Calculated properties

r2SCAN meta-GGA predicts that Ti2NbV2Fe intermetallic in C2/m has a cell parameter a of 8.330 angstrom, a b-axis lattice constant of 5.126 angstrom, a c-axis lattice parameter of 4.917 angstrom, a calculated density of 6.392 g/cm3, a mean nearest-neighbour (NN) spacing of 2.580 angstrom and a conventional unit cell angle β of 121.0 °.

r2SCAN meta-GGA predicts that V3Cr intermetallic in Fm-3m has a near-Fermi-level density of states (DOS, window half-width ≈ 0.4 eV) of 1.353 states/eV per atom, a largest normal-mode wavenumber at the simulation cell's Brillouin-zone center of 298.4 cm⁻¹ and a mixing enthalpy (reference states: V and Cr, both in space group Im-3m) of -27.43 meV atom⁻¹.

PBEsol+D3(BJ) gives B3N2As in I-4m2 (-1.2% uniaxial strain along [001]) a theoretical direct band gap of 0.988 eV.

r2SCAN meta-GGA gives Hg6S4SeTe in P3m1 a lowest zone-centre optic mode frequency (negative when imaginary) of 12.03 cm⁻¹.

HSE06 hybrid DFT gives ScPdNi4 intermetallic in F-43m (-1.5% axial strain in the [110] direction) a mean atomic volume of 12.6 A^3/atom.

DFT (PBEsol) predicts that δ-NiIn has a near-Fermi-level density of states (DOS, window half-width ≈ 0.4 eV) of 0.489 states/eV per atom and a largest normal-mode wavenumber at the simulation cell's Brillouin-zone center of 204.5 cm⁻¹.

DD-PBE0+SOC predicts that Cs3Rb3H3BrCl2 in Cm has a theoretical VBM–CBM gap of 5.95 eV.

HSE12 predicts that nickel copper nitride (Ni3CuN) in Pm-3m has a mean atomic volume of 10.3 A^3/atom.

PET-OMAD-S (machine-learned potential) predicts that YPd3P in I4mm has a C44 of 43.79 GPa, a ν_VRH of 0.361, an aggregate compressional wave velocity V_P of 4.832 km s⁻¹, an isotropic aggregate V_S of 2.256 km s⁻¹ and a Debye temperature Θ_D from the average sound velocity of 294.7 K.

AM05+SOC gives TiAg in Pm-3m a near-Fermi-level density of states (DOS, window half-width ≈ 0.2 eV) of 1.118 states/eV per atom, a maximum atom-resolved spin moment of 0.663 Bohr magnetons and a largest magnitude of the atomic orbital moment μ_L of 0.003 Bohr magnetons.

DFT (PBEsol) predicts that CsMg4P3 in P4/mmm has a harmonic mean of the directional hole effective masses of 1.245 m_e, a VRH shear modulus G of 21.64 GPa, an E_VRH of 52.77 GPa, a C11 of 88.80 GPa and a C12 of 15.30 GPa.

HSEsol predicts that cobalt iron silicide (Co2FeSi) in Fm-3m (-1.2% axial strain in the [001] direction) has a theoretical VBM–CBM gap of 0.00 eV.

DFT (PBEsol) gives potassium lithium tin telluride (K2Li2SnTe4) in Fmm2 ((001) in-plane biaxial strain of +1.2%) (remark: doubtful) a total (electronic + ionic) dielectric constant of 11.1.

DFT-LDA gives titanium tin sulfide (TiSnS4) in P3m1 ((0001) in-plane biaxial strain of -2%) a mean atomic volume of 19.5 A^3/atom.

Measurements on Al2CO (wurtzite, P63mc) find a density of 3.09 g/cm³ (X-ray density). r2SCAN meta-GGA predicts that aluminum monoxycarbide in R-3m has a cell parameter a of 3.062 angstrom, a c-axis lattice parameter of 29.26 angstrom, a calculated density of 3.437 g/cm3 and a mean nearest-neighbour (NN) spacing of 1.950 angstrom.

When CuS (P63/mmc) is measured, the volume is 17.04 Å³/atom (diffraction). DFT (PBEsol) gives copper(II) sulfide in P63mc a mean atomic volume of 16.8 A^3/atom.